Task: estimate the PBEsol result for Hg2SiSe4 (I-4, no. 82).
Answer: cell volume per atom 25.5 Å³/atom

Task: estimate the r²SCAN+D3(BJ) result for ordered Cu2ZrSe1.5S1.5 (Cm, no. 8).
Answer: cell volume per atom 19.5 Å³/atom

Q: What does LDA give for Ga5AlSb6 (P3m1)?
A: The cell volume per atom is 28.0 Å³/atom.

Q: What does PBEsol give for NbP (Pnma, no. 62)?
A: The cell volume per atom is 15.9 Å³/atom.

Q: What does PBEsol give for ordered Cs0.5K0.5LiTe (P-3m1, no. 164)?
A: The cell volume per atom is 32.2 Å³/atom.

Task: estimate the PBEsol result for Co2Mo (Cmcm, no. 63) (under 15 GPa).
Answer: cell volume per atom 11.1 Å³/atom

Q: What does HSE06 give for Cr3Co4Zn (R-3m) (remark: doubtful: the cell isn't fully relaxed)?
A: The cell volume per atom is 13.5 Å³/atom.

Task: estimate the WC result for chalcopyrite-type ZnSiP2 (under 2.5 GPa).
Answer: cell volume per atom 18.3 Å³/atom

Task: estimate the HSE06 result for Zn3Ir2 (P-3m1, no. 164).
Answer: cell volume per atom 15.8 Å³/atom

Q: What does PET-OMat-S (machine-learned potential) give for ordered AlP0.25As0.5Sb0.25 (I-42m, no. 121)?
A: The cell volume per atom is 24.3 Å³/atom.

Task: estimate the PET-OMAD-S (machine-learned potential) result for CsPSSe2 (Immm, no. 71) (+0.8% [100] uniaxial strain).
Answer: cell volume per atom 31.9 Å³/atom

Task: estimate the r2SCAN result for LiSnF3 (R3m) (remark: doubtful: two programs disagree under PBEsol).
Answer: cell volume per atom 13.1 Å³/atom

Task: estimate the optB88-vdW result for Ti2S (P-3m1, no. 164).
Answer: cell volume per atom 16.2 Å³/atom
Measurements on Ti2S (Pnnm) find a volume of 14.72 Å³/atom (diffraction).

Q: What does PBEsol give for BiPdOs (F-43m, no. 216)?
A: The cell volume per atom is 19.9 Å³/atom.

Task: estimate the r2SCAN result for Ga2NP (P-4m2, no. 115).
Answer: cell volume per atom 15.3 Å³/atom

Q: What does PBEsol give for ordered Hg0.375Zn0.625S0.625Se0.375 (P3m1, no. 156) ((0001) plane strained biaxially by -1.2%)?
A: The cell volume per atom is 22.2 Å³/atom.

Q: What does PBEsol give for Mg2Zn3Te5 (I-4m2) (+0.75% uniaxial strain along [110])?
A: The cell volume per atom is 30.1 Å³/atom.

Task: estimate the LDA result for CdZn3Te4 (P-4m2) (-0.8% biaxial strain in the (001) plane).
Answer: cell volume per atom 29.1 Å³/atom

Q: What does r²SCAN-L give for VTi2B6 (P6/mmm, no. 191)?
A: The cell volume per atom is 8.3 Å³/atom.

Task: estimate the HSE06 result for VNbP2 (Pmc21).
Answer: cell volume per atom 14.5 Å³/atom

Q: What does PBEsol give for AlPd2Mg2 (Immm, no. 71)?
A: The cell volume per atom is 17.2 Å³/atom.

Task: estimate the HSE12 result for BiYNa2O4 (P2/m, no. 10) (under 7.5 GPa).
Answer: cell volume per atom 13.3 Å³/atom

Task: estimate the HSE06 result for CuLiP2 (C2/m, no. 12).
Answer: cell volume per atom 18.0 Å³/atom

Q: What does PBEsol give for CrNb8 (I4/mmm, no. 139)?
A: The cell volume per atom is 16.8 Å³/atom.